r2SCAN+rVV10 predicts that the (100) surface of Hf4CO in P21/c has an E_surf of 2.05 J m-2.
r2SCAN predicts that Y4AsS3 in I4/mmm, no. 139 has a formation enthalpy of -2.17 eV per atom.
r2SCAN predicts that Tc2WZr in Fm-3m, no. 225 has a signed spin polarisation of the current (majority +, minority −) of 0.00 %, a lowest intraband plasma frequency over all polarization directions of 4.18 eV, a largest principal plasma frequency of 4.18 eV, an electron mean free path–resistivity product λρ_0 of 19.3 10⁻¹⁶ Ω m², a resistivity–mean free path product along the most favorable axis of 19.3 10⁻¹⁶ Ω m² and a ρλ along the worst axis of 19.3 10⁻¹⁶ Ω m².
a photodiode's simulation (drift-diffusion, with HSE06's gap and AMSET on r2SCAN's bands) predicts that θ-aluminium oxide in C2/m, no. 12 (remark: for evenly absorbed light, since the calculation absorbs none) has a PD bandwidth of 1.92 GHz and a photodiode saturation current density of 413.8 A/cm².
r2SCAN predicts that a (11-21) slab of GaNiZr in P-62m, no. 189 (no spin) has an E_surf of 1.88 J m-2.
r2SCAN gives CuZrGeAs in P4/nmm, no. 129 a bandwidth of hyperbolic dispersion of 0.00 eV, a CIELAB chroma C*_ab of 4, a lightness L* of 76, a CIE a* of -3, a b* color value (+ yellow, − blue) of 2 and a lowest plasma energy ħω_p over all polarisations of 1.77 eV.
MPB, on r2SCAN with the gap of HSE06 gives Aurivillius-phase barium bismuth tantalate in I4/mmm, no. 139 a minimum center-to-center spacing of two waveguides at a wavelength of 450 nm of 580 nm.
HSE06 gives MoTmO4 in I4_1/amd, no. 141 (remark: 4f levels left out) a calculated band gap E_g of 1.42 eV.
Boltzmann equation in PBEsol gives Sn2CdMgP4 in I-4, no. 82 (temperature: 300) an average phonon thermal conductivity at 300 K from Boltzmann transport with the PBEsol functional of 12.72 W/mK, a phonon thermal conductivity κ_ph in the direction where it is lowest, from the Boltzmann equation with the PBEsol functional at 300 K of 12.71 W/mK, a PBEsol-BTE phonon thermal conductivity anisotropy factor (maximum/minimum) at T = 300 K of 1.00, a mean frequency-normalised phonon broadening at 300 K from Boltzmann transport with the PBEsol functional of 0.62 % and a fraction of lattice thermal conductivity due to wave-like tunneling at 300 K from the Boltzmann transport equation with PBEsol of 0.42 %.
r2SCAN+D4 gives orthorhombic molybdic oxide a volume per atom of 12.6 Å^3/atom. Measurements on it find a volume of 12.69 Å³/atom (diffraction).
r2SCAN+rVV10 gives polar orthorhombic zirconium oxide a crystallographic density D_x of 6.03 g/cm3, a formation energy with respect to competing phases of 11 meV per atom and a crystal binding energy relative to isolated atoms of 7.68 eV per atom. As measured, ZrO2 (monoclinic, P21/c) has a cohesive energy of 7.562 eV per atom (0 K). As measured, ZrO2 (phase not stated) has a density of 5.89 g/cm³.
r2SCAN+rVV10 gives BeTl2GeTe4 in I-42m, no. 121 a crystallographic density D_x of 7.04 g/cm3, a formation energy with respect to competing phases of 19 meV per atom and a crystal binding energy relative to isolated atoms of 3.12 eV per atom.
HSE06 predicts that half-Heusler zirconium nickel stannide in F-43m, no. 216 has a calculated band gap E_g of 0.59 eV. Measurements on it find a band gap of 0.5 eV (half-Heusler, single crystal, angle-resolved photoemission spectroscopy).
r2SCAN predicts that InMg2AgS4 in Pmn2_1, no. 31 (temperature: 300) has a phonon thermal conductivity along the c axis at 300 K from r2SCAN Boltzmann transport calculations of 2.44 W/mK.
r2SCAN gives a (001) slab of Al2La3 in Immm, no. 71 an E_surf of 0.91 J m-2.
HSE06 gives AlV3O9 in C2/c a calculated E_g (direct) of 3.90 eV.
r2SCAN gives IrNiSr2O6 in I4/m, no. 87 a max. atomic moment of 1.70 μB, a volume magnetization μ_0M of 0.00 T and a magnetic energy difference ΔE = E_other − E_FM (lowest-energy other order) of -9 meV per magnetic atom.
r2SCANh predicts that Th2N2S in P-3m1 has an ε(0) of 21.1.
r2SCAN+DMFT at 600 K with a fixed double counting, paramagnetic, from the conductivity under 0.5 eV predicts that Mn4TbSi2 in P4_2/mnm, no. 136 (double counting: fixed, bands: r2scan, kelvin: 600, wavelength: 730) has a plasma energy ħω_p from σ_1(ω) below 0.5 eV in dynamical mean-field theory of 3.42 eV.
r2SCAN+U predicts that V2RhCaBa2F14 in C2/c, no. 15 has a thermal-conductivity-weighted median phonon mean free path Λ_50 at 300 K (Boltzmann transport, r2SCAN with Hubbard U) of 14.4 nm and a relative weight of four-phonon processes in the scattering of heat-conducting phonons at 300 K (r2SCAN+U Boltzmann transport) of 11.4 %.
first-order quasi-harmonic phonons in HSE06 (with r2SCAN's k-mesh correction) predicts that Ti4AlN3 in P6_3/mmc, no. 194 has a HSE06 equilibrium volume at 300 K with phonon contributions of 11.18 Å^3/atom and a proportion of the positive thermal expansion contribution cancelled by negative-Grüneisen phonons at 300 K in HSE06 of 0.00 %. Experimentally, it has a volume of 11.33 Å³/atom (diffraction).
r2SCAN, with independent particles gives Y5AsSe4 in Immm a film k at 365 nm of 0.75 and an optical constant n of the film at a wavelength of 365 nm of 2.31.
r2SCAN gives Al4PbO7 in C2/c, no. 15 a calculated band gap E_g of 4.06 eV.
HSE06 gives MgZrB2O6 in R-3, no. 148 a volume per atom of 9.9 Å^3/atom.
HSE06 gives Sr2ZnO3 in C2/c a calculated E_g (direct) of 4.16 eV.
r2SCAN predicts that a (023) slab of BiBa4S2 in Cmcm, no. 63 has a work function of 2.12 eV.
r2SCAN gives a (110) slab of Mn3Si (trimanganese silicide) in Pm-3n, no. 223 an E_surf of 1.64 J m-2.
r2SCAN+U gives Ti5Li4O12 in C2/c, no. 15 a four-phonon contribution to the total scattering of heat-carrying phonons at 300 K (r2SCAN+U) of 14.88 %.
r2SCAN+rVV10 gives a (102) slab of SnTe5 in P2/m, no. 10 (remark: perhaps lowered by a distortion) an E_surf of 0.30 J m-2.
Boltzmann equation in r2SCAN predicts that BaAl2O7B2 in R32, no. 155 has a wave-like tunneling fraction of the lattice thermal conductivity at 300 K from the Boltzmann transport equation with r2SCAN of 35.57 %, an anisotropy factor κ_lat(max)/κ_lat(min) at T = 300 K from the BTE with the r2SCAN meta-GGA of 1.83, a minimum over directions of the lattice thermal conductivity κ_l at 300 K from r2SCAN Boltzmann transport of 0.92 W/mK, a mean fractional phonon linewidth ⟨Γ/ω⟩ at T = 300 K from r²SCAN of 8.0 % and an orientation-averaged phonon thermal conductivity at 300 K from r²SCAN Boltzmann transport calculations of 1.43 W/mK.
r2SCAN predicts that Pd5Sr4As3 in P-6m2, no. 187 has a net spin moment of 0.00 μ_B/atom.
r2SCAN gives a (10-11) slab of Cu17Sc2 in R-3m, no. 166 an E_surf of 1.56 J m-2.